Computed values

[r2SCAN] Cu4PtRh3 [P2/m]: unit-cell parameter a = 5.339 Å, lattice parameter b = 2.681 Å, cell parameter along the c axis = 7.259 Å, density ρ = 12.11 g/cc, mean NN distance = 2.583 Å, conventional-cell β = 90.23 deg
[PBEsol] MnCo4In3 [R-3m]: unit-cell parameter a = 4.256 Å, cell parameter along the c axis = 21.00 Å, density ρ = 9.607 g/cc, mean NN distance = 2.550 Å, shortest Mn–neighbor distance in the first coordination shell = 2.558 Å, d_max from Mn to its first coordination shell = 2.601 Å
[r2SCAN] Zn2Pd3AgCa4 [C2]: unit-cell parameter a = 9.846 Å, lattice parameter b = 5.708 Å, cell parameter along the c axis = 8.628 Å, density ρ = 5.471 g/cc, mean NN distance = 2.762 Å, conventional-cell β = 116.0 deg
[r2SCAN+D3(BJ)] OsKOCl4 [C2/m], +1.6% uniaxial strain along [010]: unit-cell parameter a = 12.08 Å, lattice parameter b = 3.765 Å, cell parameter along the c axis = 7.177 Å, density ρ = 4.147 g/cc, mean NN distance = 2.324 Å, shortest O–neighbor distance in the first coordination shell = 1.883 Å
[r2SCAN] FeHf2Si [Cmcm]: unit-cell parameter a = 3.326 Å, lattice parameter b = 19.07 Å, cell parameter along the c axis = 4.143 Å, density ρ = 11.15 g/cc, mean NN distance = 2.580 Å, shortest distance between iron and a neighbouring atom = 2.441 Å
[r2SCAN] Ga2NAs [R3m], +0.8% biaxial strain in the (0001) plane: unit-cell parameter a = 3.623 Å, cell parameter along the c axis = 17.92 Å, density ρ = 5.585 g/cc, mean NN distance = 2.100 Å, shortest N–neighbor distance in the first coordination shell = 1.951 Å, d_max from N to its first coordination shell = 2.158 Å
[HSE06] GaAl6P4As3 [R3m], +0.8% biaxial strain in the (0001) plane: unit-cell parameter a = 3.961 Å, cell parameter along the c axis = 67.09 Å, density ρ = 3.170 g/cc, mean NN distance = 2.396 Å, shortest As–neighbor distance in the first coordination shell = 2.436 Å, d_max from As to its first coordination shell = 2.455 Å
[r2SCAN] potassium cobalt trifluoride (KCoF3) [P4/mmm], -0.75% uniaxial strain along [001]: unit-cell parameter a = 4.025 Å, cell parameter along the c axis = 4.031 Å, density ρ = 3.941 g/cc, mean NN distance = 2.180 Å, shortest K–neighbor distance in the first coordination shell = 2.846 Å, d_max from K to its first coordination shell = 2.848 Å [experimental value: unstrained KCoF3 (perovskite, Pm-3m): density = 3.82 g/cm³]
[r2SCAN] CsSe3 [P-1], +1.6% uniaxial strain along [001]: unit-cell parameter a = 4.805 Å, lattice parameter b = 9.943 Å, cell parameter along the c axis = 12.32 Å, density ρ = 4.205 g/cc, mean NN distance = 2.686 Å, shortest Se–neighbor distance in the first coordination shell = 2.326 Å
[HSE06] MgHg3CdTe5 [R3m], at 4.5 GPa: unit-cell parameter a = 4.498 Å, cell parameter along the c axis = 54.73 Å, density ρ = 7.150 g/cc, mean NN distance = 2.742 Å, shortest Hg–neighbor distance in the first coordination shell = 2.755 Å, d_max from Hg to its first coordination shell = 2.765 Å
[r2SCAN] Sn2AuSr [Cmcm], +1% uniaxial strain along [100]: unit-cell parameter a = 4.755 Å, lattice parameter b = 20.27 Å, cell parameter along the c axis = 4.617 Å, density ρ = 7.791 g/cc, mean NN distance = 2.932 Å, shortest Au–neighbor distance in the first coordination shell = 2.675 Å
[r2SCAN] Zr3Mg5 [I4/mmm], -4.5% biaxial strain in the (001) plane: unit-cell parameter a = 4.148 Å, cell parameter along the c axis = 19.68 Å, density ρ = 3.877 g/cc, mean NN distance = 2.942 Å, shortest Zr–neighbor distance in the first coordination shell = 2.933 Å, d_max from Zr to its first coordination shell = 3.448 Å
[r2SCAN] Ga2PdPtTi2 [P-6m2]: unit-cell parameter a = 4.382 Å, cell parameter along the c axis = 5.472 Å, density ρ = 9.796 g/cc, mean NN distance = 2.595 Å
[r2SCAN] GeSnSTe [P4/mmm], at 4 GPa: unit-cell parameter a = 4.153 Å, cell parameter along the c axis = 5.717 Å, density ρ = 5.912 g/cc, mean NN distance = 2.858 Å, shortest Sn–neighbor distance in the first coordination shell = 2.858 Å, d_max from Sn to its first coordination shell = 2.936 Å
[r2SCAN+D3(BJ)] C6H8N2O4 [P21/c]: unit-cell parameter a = 3.540 Å, lattice parameter b = 7.030 Å, cell parameter along the c axis = 15.58 Å, density ρ = 1.479 g/cc, mean NN distance = 1.113 Å, conventional-cell β = 94.60 deg [experimental value: a = 3.699, b = 7.034, c = 16.161 Å (single crystal, 180 K, single-crystal X-ray diffraction, on the paper's own axes)]
[r2SCAN] Sr2YO3 [P-3m1], P-3m1 order with 33% unlike pairs: unit-cell parameter a = 3.526 Å, cell parameter along the c axis = 8.789 Å, density ρ = 5.479 g/cc, mean NN distance = 2.458 Å
[HSE06] SnZnP14 [Pnma], -1.5% uniaxial strain along [010]: unit-cell parameter a = 13.02 Å, lattice parameter b = 9.649 Å, cell parameter along the c axis = 10.75 Å, density ρ = 3.039 g/cc, mean NN distance = 2.231 Å, shortest Zn–neighbor distance in the first coordination shell = 2.433 Å
[r2SCAN] Pd2As [Cmc2_1]: unit-cell parameter a = 3.403 Å, lattice parameter b = 16.88 Å, cell parameter along the c axis = 6.569 Å, density ρ = 10.13 g/cc, mean NN distance = 2.504 Å, shortest As–neighbor distance in the first coordination shell = 2.481 Å [experimental value: a = 3.245, b = 16.844, c = 6.576 Å (on the paper's own axes); Pd2As (palladoarsenide, P2/m): density = 10.42 g/cm³ (calculated from X-ray cell)]
[r2SCAN+D3(BJ)] C10H10F6IN2P [C2/m], -1% biaxial strain in the (100) plane: unit-cell parameter a = 13.71 Å, lattice parameter b = 6.513 Å, cell parameter along the c axis = 8.078 Å, density ρ = 2.052 g/cc, mean NN distance = 1.262 Å, shortest P–neighbor distance in the first coordination shell = 1.617 Å [experimental value: C10H10F6IN2P (C2/m): a = 13.683, b = 6.749, c = 8.405 Å (single crystal, 170 K, single-crystal X-ray diffraction, on the paper's own axes)]
[r2SCAN] Ge3Si4C3 [Cm], at 4 GPa (remark: doubtful: the k-mesh, or the interpolation on it, may be too coarse): unit-cell parameter a = 18.25 Å, lattice parameter b = 3.313 Å, cell parameter along the c axis = 4.757 Å, shortest Ge–neighbor distance in the first coordination shell = 1.982 Å, d_max from Ge to its first coordination shell = 2.353 Å
[HSE06+D3] C4H4N8O2 [P21/c], -2.4% uniaxial strain along [001]: unit-cell parameter a = 7.820 Å, lattice parameter b = 6.326 Å, cell parameter along the c axis = 7.597 Å, density ρ = 1.792 g/cc, mean NN distance = 1.167 Å, shortest N–neighbor distance in the first coordination shell = 1.020 Å [experimental value: C4H4N8O2 (P21/c): a = 7.581, b = 6.325, c = 7.891 Å (single crystal, 153 K, single-crystal X-ray diffraction, on the paper's own axes)]
[PBEsol] Sn2InFe3 [P6/mmm], at 8 GPa: unit-cell parameter a = 5.146 Å, cell parameter along the c axis = 4.256 Å, density ρ = 8.842 g/cc, mean NN distance = 2.581 Å, shortest In–neighbor distance in the first coordination shell = 2.573 Å, d_max from In to its first coordination shell = 2.573 Å
[r2SCAN] Ba3Zn4Ge2 [C2/m]: unit-cell parameter a = 12.48 Å, lattice parameter b = 4.411 Å, cell parameter along the c axis = 9.174 Å, density ρ = 5.420 g/cc, mean NN distance = 2.860 Å, conventional-cell β = 96.82 deg
[r2SCAN+D3(BJ)] nickel disulphide (NiS2) [P6_3mc], -1.2% uniaxial strain along [11-20]: unit-cell parameter a = 3.322 Å, cell parameter along the c axis = 10.15 Å, density ρ = 4.236 g/cc, mean NN distance = 2.239 Å, shortest S–neighbor distance in the first coordination shell = 2.238 Å, d_max from S to its first coordination shell = 2.249 Å [experimental value: unstrained NiS2 (Pa-3): density = 4.435 g/cm³ (300 K)]